monoclinic LuAlNb$_{2}$O$_{8}$ (Cm) by MACE-MPA-0 (machine-learned potential) → average volume per atom 14 Å3/atom
PtNiSi4 (R-3m) by PET-OMat-S (machine-learned potential) → average volume per atom 15 Å3/atom
SnGe (F-43m) by r²SCAN → average volume per atom 29 Å3/atom
rhombohedral RuNiGe$_{4}$ (R$\bar{3}$m), +1% biaxial strain in the (11-20) plane by GGA-PBE → average volume per atom 17 Å3/atom
rhombohedral ordered AlSe$_{0.5}$S$_{0.5}$ (R3m) by LDA → average volume per atom 22 Å3/atom
hexagonal MoTaTe$_{4}$ (P$\bar{6}$m2) by rev-vdW-DF2 → average volume per atom 26 Å3/atom
monoclinic BaSrIn$_{2}$O$_{5}$ (Cc), +1.5% uniaxial strain along [100] by SevenNet-0 (machine-learned potential) → average volume per atom 17 Å3/atom
tetragonal Ti$_{3}$Ga (P4/mmm) by GGA-PBE → average volume per atom 17 Å3/atom; vs experiment: Ti3Ga (P63/mmc): volume 16.54 Å³/atom (diffraction)
rhombohedral SrCaPt$_{3}$O$_{8}$ (R3m), -0.8% uniaxial strain along [11-20] by GGA-PBE → average volume per atom 14 Å3/atom
tetragonal perovskite BaTiO$_{3}$, -2% biaxial strain in the (110) plane by BLYP (remark: doubtful: it relaxed to a cell whose proportions differ from the given one's by over 8%) → average volume per atom 14 Å3/atom; vs experiment: unstrained BaTiO3 (P4mm): volume 12.86 Å³/atom (diffraction)
SnSiO4 (Cmmm), at 6 GPa by PW91 → average volume per atom 10 Å3/atom
monoclinic HfVO$_{4}$ (P2$_{1}$), +2% biaxial strain in the (010) plane by GGA-PBE → average volume per atom 12 Å3/atom
B2 CuPd by MACE-MPA-0 (machine-learned potential) → average volume per atom 14 Å3/atom; vs experiment: volume 13.34 Å³/atom (diffraction)
rhombohedral ordered Ge$_{2.5}$Si$_{0.5}$C (R3m), +1% biaxial strain in the (0001) plane by GGA-PBEsol → average volume per atom 17 Å3/atom
tetragonal ordered Sr$_{0.5}$Ca$_{0.5}$Zr$_{0.5}$Ti$_{0.5}$O$_{3}$ (I$\bar{4}$) by rigid-ion Morse (force field) → average volume per atom 13 Å3/atom
monoclinic SbGaAlN$_{3}$ (Cc) by GGA-PBEsol → average volume per atom 13 Å3/atom
orthorhombic NiCu$_{3}$ (Pmmm), -2.4% biaxial strain in the (001) plane by GGA-PBE → average volume per atom 11 Å3/atom
wurtzite AlN by LDA → average volume per atom 10 Å3/atom; vs experiment: volume 10.43 Å³/atom (diffraction)
zinc-blende AlAs (F-43m) by GFN1-xTB (tight binding) → average volume per atom 22 Å3/atom; vs experiment: volume 22.67 Å³/atom (diffraction)
cubic Ag$_{2}$SnCl$_{6}$ (Fm$\bar{3}$m) by SevenNet-0 (machine-learned potential) → average volume per atom 26 Å3/atom
rhombohedral ordered Ge$_{0.1}$Si$_{0.9}$ (R3m), +1.5% biaxial strain in the (0001) plane by LDA → average volume per atom 20 Å3/atom
tetragonal W$_{2}$MoSi$_{6}$ (I4/mmm) by MACE-MPA-0 (machine-learned potential) → average volume per atom 14 Å3/atom
SrNiSnH (P4/nmm), -2.4% biaxial strain in the (100) plane by PET-OMat-S (machine-learned potential) → average volume per atom 19 Å3/atom
monoclinic ScGa$_{2}$AlO$_{6}$ (Cm), at 10 GPa by GGA-PBE → average volume per atom 10 Å3/atom
orthorhombic WO$_{3}$ (Pbca) by GGA-PBE → average volume per atom 14 Å3/atom; vs experiment: WO3 (P21/c): volume 13.24 Å³/atom (diffraction)
W4Se7S (Cm), -2% biaxial strain in the (001) plane by PBE+D3(BJ) → average volume per atom 19 Å3/atom
trigonal ordered CdS$_{0.5}$Te$_{0.5}$ (P3m1) by r²SCAN → average volume per atom 30 Å3/atom
rhombohedral Sc$_{2}$Se$_{3}$ (R$\bar{3}$m) by LDA → average volume per atom 23 Å3/atom
monoclinic ordered Hf$_{0.5}$Ti$_{0.5}$Te$_{2}$ (Pc) by GGA-PBEsol → average volume per atom 26 Å3/atom
hexagonal LiGaO$_{2}$ (P6$_{3}$/mmc) by vdW-DF-cx → average volume per atom 11 Å3/atom; vs experiment: LiGaO2 (Pna21): volume 10.75 Å³/atom (diffraction)
rhombohedral RbO$_{3}$Cl (R3m), -0.8% uniaxial strain along [1-100] by PET-OMat-S (machine-learned potential) → average volume per atom 20 Å3/atom; vs experiment: unstrained RbO3Cl (R3m): volume 17.51 Å³/atom (diffraction)
cubic ordered Sc$_{0.75}$Ga$_{0.25}$N (Pm$\bar{3}$m) by GGA-PBEsol → average volume per atom 11 Å3/atom